Crystal & Symmetry & Case & Functional & Remark & Result & measured \\
\hline
Mg2TiSiO6 & R3 & neutral Mg-on-Ti antisite, 40-atom cell & mBJ & - & calculated widest gap near the Fermi level 3.636 eV; calculated gap between filled and empty levels 0.000 eV & - \\
yttrium tantalum niobium oxide Y2TaNbO8 & No. 5 & neutral antisite Nb on the Y sublattice (Nb_Y) (site 2 of 2), 24-atom cell & DFT (PBE) & - & calculated widest gap near the Fermi level 2.753 eV; calculated gap between filled and empty levels 0.033 eV & - \\
tungsten molybdenum sulfide WMoS4 & No. 187 & Sb substitutional on Mo (Sb_Mo), under +2.25% of biaxial strain in the (0001) plane, 25% Sb & HSE06 hybrid DFT & doubtful: the cells may be in different spin or electronic states, so their differences needn't come from the stated change & calculated widest gap near the Fermi level 0.328 eV & undoped WMoS4 (alloy, P63/mmc): band gap = 1.4 eV (photoluminescence at ambient conditions) \\
S3SeSn2 & No. 156 & neutral antisite S on the Se sublattice (S_Se) (site 1 of 2), 36-atom cell & PBE0@PBE & - & calculated widest gap near the Fermi level 2.000 eV; calculated gap between filled and empty levels 2.000 eV & - \\